Simulation summary

compound	theory	volume [Å³/atom]	observed
tetragonal spinel zinc orthogermanate	r2SCAN+rVV10	10.3	Zn2GeO4 (R-3): volume = 13.41 Å³/atom (diffraction)